## Rh4O3 (R-3m, rhombohedral)
r²SCAN results
computed band gap: 0.00 eV

## Nb2MoZn6 (P63/mmc), no spin
r²SCAN results
computed band gap: 0.00 eV

## Na3SrCrW2ReO12 (P1, triclinic)
r2SCAN+U results
computed band gap: 0.85 eV

## Y2CoVN4 (P2_1/c, monoclinic)
r²SCAN results
computed band gap: 0.00 eV

## Re3HSe4 (P-1, triclinic)
DD-r2SCANH with spin-orbit coupling results
computed band gap: 1.82 eV

## AgNiPS4 (Pnma, orthorhombic)
r2SCAN+rVV10 results
computed band gap: 0.84 eV

## Sr2TaP2 (Pmmn)
r²SCAN results
computed band gap: 0.00 eV

## ScC3Bi4 (R-3m, rhombohedral)
r2SCAN+rVV10 results
computed band gap: 0.00 eV

## Cu2VO5 (P-1, triclinic)
r²SCAN results
computed band gap: 0.00 eV

## CaRuSiSe5 (Pca21)
r²SCAN results
computed band gap: 1.33 eV

## CrV3O6 (Ia-3)
r2SCAN+U results
computed band gap: 0.88 eV

## CuGeO3 (Pbcm, orthorhombic)
r2SCAN+U results
computed band gap: 2.23 eV
lab value: CuGeO3 (orthorhombic chain germanate, Pmma): band gap = 3.5 eV (optical absorption)

## HfSnWSe6 (P-1)
r2SCAN+rVV10 results
computed band gap: 0.07 eV

## SrZn2AsP (P2/m)
r²SCAN results
computed band gap: 0.95 eV

## Cs2Au2Sn (I4/mmm, tetragonal)
HSE06 results
computed band gap: 0.00 eV

## ZnCO3·5H2O (P-1, triclinic)
r2SCAN+rVV10 results
computed band gap: 4.76 eV

## CuCrF8 (P-1)
r2SCAN+U+rVV10 results
computed band gap: 1.11 eV

## GdNiO2 (C2/m, monoclinic)
r2SCAN+U results
computed band gap: 2.29 eV

## Cs3NaAu2Bi2 (C2/m, monoclinic)
HSEsol results
computed band gap: 1.34 eV

## Th7Hf3O20 (P1)
HSE06 results
computed band gap: 6.37 eV

## FrMoO3F (P41)
r2SCAN+rVV10 results
computed band gap: 2.75 eV

## Fe4Rh3Ir9 (Pm-3m, cubic)
r²SCAN results
computed band gap: 0.00 eV

## Nb4P3N (P-31m, trigonal)
r2SCAN+rVV10 results
computed band gap: 0.00 eV

## Mg3Ge2O5(OH)4 (P31m)
HSE06+D3 results
computed band gap: 4.89 eV

## P2O5 (C2, monoclinic)
B3LYP results
computed band gap: 7.47 eV
lab value: P2O5 (amorphous): optical gap = 8.6 eV (UV absorption edge)

## CrI2 (Cmc2_1, orthorhombic)
r2SCAN+rVV10 results
computed band gap: 0.85 eV

## FePdF4 (Cmmm)
r2SCAN+U results
computed band gap: 0.45 eV

## Hf2Sn4Nb2O13 (P1, triclinic)
HSE06 results
computed band gap: 2.18 eV

## CuHgO2 (P21/c)
HSE06 results
computed band gap: 2.49 eV

## BaAgZnO3 (P1, triclinic)
r²SCAN results
computed band gap: 1.44 eV

## InSn3Sb (Cm, monoclinic)
r2SCAN+rVV10 results
computed band gap: 0.00 eV

## MnCo3Ni4B4 (P-3m1, trigonal)
r²SCAN results
computed band gap: 0.00 eV